Calculated properties

Ni substituting for Ta in ferroelectric LiTaO3 (R3c) (1 in 8) was studied in r²SCAN, where its cell parameter a equals 5.107 Å, its unit-cell edge length c equals 13.65 Å, its ⟨d_NN⟩ (dopant site, 6-fold coordination) equals 1.901 Å and its relative change in volume per atom equals -2.204 %.

HoTlS2 (R-3m) was studied in r²SCAN (remark: not the ground state), where its largest local magnetic moment (spin contribution) equals 3.923 μB.

A two-dimensional crystal of 2H-WS₂ (3-layer) was studied in LDA, where its ionization energy equals 5.11 eV. Experimentally, WS2 (R3m) has an ionisation energy of 5.74 eV (film, 1 layer).

CrLiBr₄ (P2/m) was studied in rVV10, where its lowest zone-center optical phonon frequency (negative if imaginary) equals 80.71 cm⁻¹.

Within r²SCAN, Zn₅Hf₄Sc(110) (P4/mmm) (6.9 Å thick film) is found to have an average nearest-neighbor distance ⟨d_NN⟩ of 2.801 Å, an extent of the slab's atomic coordinates along the surface normal of 4.897 Å and a separation of the closest pair of atoms of 2.748 Å.

Ga₄InIrNd (P4/mmm) was studied in r²SCAN, where its calculated electronic band gap equals 0.00 eV.

Within PET-MAD-S 1.6 (machine-learned potential), a neutral titanium-on-aluminum antisite defect in AlTiN₂ (I4̄2d) (32-atom host supercell, chemical potentials taken from the elemental phases) is found to have a formation enthalpy of -0.68 eV.

Within PBEsol, the (11-20) surface of Si4C (R-3m) (3.5 Å film) (remark: doubtful) is found to have a workfunction of 4.69 eV.

Within BEEF-vdW, rhenium at the manganese position in Ni₄Co₂FeMn (C2/m) (1 in every 4 substituted) is found to have a density of electronic states g(E) within roughly 0.4 eV on either side of the Fermi level of 0.979 states/eV per atom, a spin polarization P close to the Fermi level of -21.08 %, a net μ_spin per cell of 38.84 μB and a largest local magnetic moment (spin contribution) of 3.071 μB.

Within PBEsol, Ag₂Y₂Te₃Se (P3̄m1) is found to have a formation energy referenced to the P3̄m1 phases of YAgSe₂ and YAgTe₂ of 12.12 meV per atom.

Within MACE-MPA-0 (machine-learned potential), NiBaSi (Cmce) is found to have a ΔE_f of -0.51 eV atom⁻¹.

Within PBEsol, silicon at the gallium position (site 2 of 2) in Ga₄InTe₇ (Pmn2₁) (1 in every 8 substituted) is found to have a substitutional energy of 0.46 eV.